First-principles data

At the hybrid DFT (HSE06) level, ZrSiO4 (I41/amd, No. 141) shows a C44 of 111.1 GPa, an isotropic Poisson ratio (VRH) of 0.296, an isotropic aggregate VP of 8.941 km s⁻¹, an aggregate shear-wave velocity VS of 4.812 km s⁻¹ and a ΘD (elastic) of 721.6 K. As measured, ZrSiO4 (I41/amd) has a C44 of 113.5 GPa (zircon, 293 K, resonant ultrasound spectroscopy), a Poisson's ratio of 0.25 (zircon, 298 K), a longitudinal speed of sound of 8.935 km/s (zircon, single crystal, 298 K, Hill average from single-crystal elastic constants, ultrasonic pulse), a transverse speed of sound of 4.828 km/s (zircon, single crystal, 298 K, Hill average from single-crystal elastic constants, ultrasonic pulse) and a Debye temperature of 725 K (zircon, derived from elastic constants). According to DFT (r2SCAN), Ba5LaO6 (C2/m) has an a-axis length of 6.699 angstrom, a lattice parameter b of 11.60 angstrom and a unit-cell parameter c of 6.679 angstrom.